Computed values

## PtPd6Cu intermetallic (#225)
LDA results
DOS within ~0.2 eV of EF: 1.513 states/eV per atom

## NaCuGa2O4 (P-6m2)
PBEsol results
DOS within ~0.2 eV of EF: 0.184 states/eV per atom

## MgGeAsP (#24)
PBEsol results
volume: 23.2 Å³/atom

## rhombohedral LaAlO3 (R-3c), -1.2% uniaxial strain along [1-100]
PET-OMat-S (machine-learned potential) results
remark: doubtful: the cells may differ in a second way, such as a distortion that only some of them made, so their differences needn't come from the stated change
in-plane (⊥ c) lattice thermal conductivity at 300 K: 7.577 W/(m·K)
lattice contribution to the c-axis thermal conductivity at 300 K: 7.670 W/(m·K)
lab value: unstrained LaAlO3 (R-3c): thermal conductivity 0.32 W/(cm K), or 32 W/(m K) (single crystal, substrate at superconducting YBCO bolometer operating temperature)

## Rb4IrO4 (C2/m)
r2SCANh results
net spin moment: 0.33 μB per atom

## Pb2CaSbBr2Cl (#123)
rev-vdW-DF2 results
lowest optical-branch frequency at the BZ center (negative for an imaginary mode): 20.28 cm-1

## CaAl2Se4 (calcium aluminum selenide) (#97)
PBEsol results
theoretical minimum direct band gap: 2.777 eV

## CdSiPBi (#24), ε_[010] = +2.4%, uniaxial
HSE06 results
theoretical bandgap: 0.25 eV

## ZrSi2CGe2 (#44), under biaxial strain of -3% in the (100) plane
AM05 results
DOS within ~0.2 eV of EF: 0.352 states/eV per atom

## rutile tin(IV) oxide (#136), under biaxial strain of +2.4% in the (110) plane
r2SCAN results
lattice parameter along the a axis: 4.803 Å
lattice constant c: 3.285 Å
mass density: 6.609 g/cm^3
average nearest-neighbour interatomic distance: 2.080 Å
shortest center-to-vertex distance in the O coordination polyhedron: 2.054 Å
maximum first-shell bond length around oxygen: 2.117 Å
lab value: unstrained SnO2 (P42/mnm): density 6.99 g/cm³; unstrained SnO2 (tetragonal, P42/mnm): a = 4.761, c = 3.201 Å (polycrystal, minority phase in sintered SnTe pellet, powder XRD Rietveld)

## Ti2Si (titanium silicide) (#189)
r2SCAN results
phonon-limited basal-plane resistivity at 300 K: 69.03 μΩ-cm
c-axis electron-phonon resistivity at 300 K: 12.80 μΩ-cm
EPC constant λ: 0.175
electronic mean free path at T = 300 K: 8.536 nm

## zirconium(III) nitride (#189)
HSE06 results
volume: 13.0 Å³/atom
lab value: ZrN (Fm-3m): volume 11.99 Å³/atom (diffraction)

## ZnCd2STe2 (#21)
LDA results
remark: without LO-TO splitting
ω_max(Γ): 258 cm-1

## Nb2WMo intermetallic (#99)
PET-MAD-S 1.6 (machine-learned potential) results
elastic constant C44: 50.99 GPa
Poisson's ratio (Voigt–Reuss–Hill average): 0.330
speed of sound (longitudinal, polycrystalline): 4.527 km/s
transverse sound velocity vt of the polycrystalline aggregate: 2.281 km/s
Debye characteristic temperature from elastic data: 296.4 K

## SiSn (#186)
r2SCANh results
volume: 27.0 Å³/atom

## Ni3PdO4 (nickel palladium oxide) (#69)
PBEsol+DMFT results
max. long-lived d moment (PM state): 1.806 μB
instantaneous d-shell moment (maximum over sites): 1.865 μB